DFT results

Ti2HfS4Se2 (Cm) (at 8 GPa) was studied in LDA, where its near-Fermi-level density of states (DOS, window half-width ≈ 0.2 eV) equals 0.226 states/eV per atom.
Within r2SCAN, Fe₃Co₃Pt₂ (Pmm2) is found to have a near-Fermi-level density of states (DOS, window half-width ≈ 0.2 eV) of 0.600 states/eV per atom, an electron spin polarization in an energy window around EF of -60.86 % and a highest spin magnetic moment among all atomic sites of 3.178 μ_B.
NbMnGaC (P6̄m2) was studied in r2SCAN, where its near-Fermi-level density of states (DOS, window half-width ≈ 0.2 eV) equals 0.234 states/eV per atom, its electron spin polarization in an energy window around EF equals -32.85 % and its highest spin magnetic moment among all atomic sites equals 3.158 μ_B.
NiIn4Ag (P4/mmm) (+1.5% biaxial strain in the (001) plane) was studied in PBEsol, where its near-Fermi-level density of states (DOS, window half-width ≈ 0.2 eV) equals 0.415 states/eV per atom, its strain energy per atom equals 2.981 meV per atom and its mean in-plane normal stress in the tension-positive convention equals 1.719 GPa.
ZrTaSe₄ (P3̄m1) was studied in LDA, where its near-Fermi-level density of states (DOS, window half-width ≈ 0.2 eV) equals 0.454 states/eV per atom.
Ti₃Cu₂Al₄ (C2/m) was studied in PBEsol, where its near-Fermi-level density of states (DOS, window half-width ≈ 0.2 eV) equals 0.625 states/eV per atom.
Within r2SCAN, Y₂FeO₄ (I4/mmm) is found to have a near-Fermi-level density of states (DOS, window half-width ≈ 0.2 eV) of 0.240 states/eV per atom, an electron spin polarization in an energy window around EF of -53.02 % and a highest spin magnetic moment among all atomic sites of 3.088 μ_B.
Sc2PdSb3 (P-4m2) (+1.5% biaxial strain in the (001) plane) was studied in r2SCAN, where its near-Fermi-level density of states (DOS, window half-width ≈ 0.2 eV) equals 0.628 states/eV per atom and its mean in-plane normal stress in the tension-positive convention equals 1.915 GPa.
Within MS1, U2Hf (P6/mmm) is found to have a near-Fermi-level density of states (DOS, window half-width ≈ 0.2 eV) of 1.695 states/eV per atom and a mean Fermi velocity ⟨vF⟩ of 2.214 10⁵ m/s.
Ta2Ir (I4/mmm) (+2% uniaxial strain along [001]) was studied in r2SCAN, where its near-Fermi-level density of states (DOS, window half-width ≈ 0.2 eV) equals 0.895 states/eV per atom, its mean Fermi velocity ⟨vF⟩ equals 4.062 10⁵ m/s, its strain energy per atom equals 4.750 meV per atom and its σ (uniaxial, tension positive) equals 4.831 GPa.
Within PBEsol, MnO (R3m) (remark: not the ground state) is found to have a near-Fermi-level density of states (DOS, window half-width ≈ 0.2 eV) of 0.245 states/eV per atom, an electron spin polarization in an energy window around EF of -23.34 % and a highest spin magnetic moment among all atomic sites of 4.404 μ_B. In experiments on MnO (Fm-3m), the ordered moment is 4.61 μB (for Mn, at 2 K, by neutron diffraction, on a powder).
Within M06-SX, HfTiGe (P4/nmm) ((110) biaxial strain, ε = +3%) is found to have a near-Fermi-level density of states (DOS, window half-width ≈ 0.2 eV) of 0.411 states/eV per atom.